formula	space group	case	functional	calculated direct band gap [eV]	expt.
Ca2Ge	Fm-3m, cubic	-	HSE06@PBE	1.141	-
Cd2AsI	-	sheet	HSE06	1.016	-
CuAlTe2	P3m1, trigonal	-1% (0001) biaxial strain	PBE0	0.773	unstrained CuAlTe2 (I-42d): band gap 2.06 eV
Bi2Se3	Pnma, orthorhombic	-3% (010) biaxial strain	HSEsol	1.149	unstrained Bi2Se3 (tetradymite, R-3m): band gap 0.27 eV (298 K)